Simulation summary

crystal, symmetry, functional, mean atomic volume [Å³ per atom], observed
trigonal Rb2PbF6, #164, r2SCAN meta-GGA, 17.5, -
rhombohedral PtHg, #166, r2SCAN meta-GGA, 18.1, PtHg (P4/mmm): volume 16.88 Å³/atom (diffraction)